FeCuC5N6O [I4mm], +2.4% biaxial strain in the (001) plane | PBEsol | largest local magnetic moment (spin contribution): 0.665 μB | strain energy per atom: 11.70 meV/atom | avg. in-plane stress (+ = tension): 3.802 GPa
NiWO4 [P2/c], +2% biaxial strain in the (001) plane, other dimensions held | r2SCAN (remark: not the ground state) | largest local magnetic moment (spin contribution): 1.695 μB | strain energy per atom: 9.702 meV/atom | avg. in-plane stress (+ = tension): 6.952 GPa; vs expt.: NiWO4 (P2/c): ordered moment 2.25 μB (for Ni, by neutron diffraction, on a single crystal)
Fe7MnN2 [I4/mmm, no. 139] | HSE06 | largest local magnetic moment (spin contribution): 3.565 μB
CrF6Sr [P312, no. 149], in the SrMoF6 lattice | PBEsol | largest local magnetic moment (spin contribution): 1.908 μB